compound & space group & system & expt. & theory & volume [Å³ per atom] \\
\hline
Co2P2O7 & C2/m & - & volume = 11.36 Å³/atom (298 K, diffraction) & MACE-MPA-0 (machine-learned potential) & 11.3 \\
ordered Mg0.5Hg0.5S & R-3m & - & - & PET-OMAD-S (machine-learned potential) & 23.7 \\
Mo2Si3C5 & R3m & +2% biaxial strain in the (0001) plane & - & PBEsol & 11.5 \\
Mg2SiGe2 & Cm & - & - & PBEsol & 20.8 \\
GaCuNiLa & R3m & +1.5% uniaxial strain along [1-100] & - & PBEsol & 18.4 \\
AgPtCa6 & Amm2 & - & - & rev-vdW-DF2 & 32.0 \\
vacancy-ordered double perovskite caesium hafnium iodide & - & - & volume = 43.46 Å³/atom (diffraction) & r²SCAN & 45.6 \\
CA2 & C2/c & - & volume = 12.43 Å³/atom (diffraction) & mBEEF & 12.5 \\